formula & symmetry & system & theory & magnetic moment per atom [μB/atom] & measured \\
\hline
MnCo$_3$ & P6$_3$/mmc & - & PBEsol & 0.5 & Co0.75Mn0.25 (alloy, Fm-3m): saturation moment per atom 0.5 μB (magnetisation) \\
Ru$_3$Ag$_2$Co$_7$ & P3m1 & - & PBEsol & 0.8 & - \\
gamma′-AlCo$_3$ & - & +3% biaxial strain parallel to (001), zero out-of-plane strain & HLE17 & 1.1 & - \\
TiNi$_3$Si$_2$ & P$\bar{6}$m2 & cell parameters taken from VNi$_3$Si$_2$ & PBEsol & 0.1 & - \\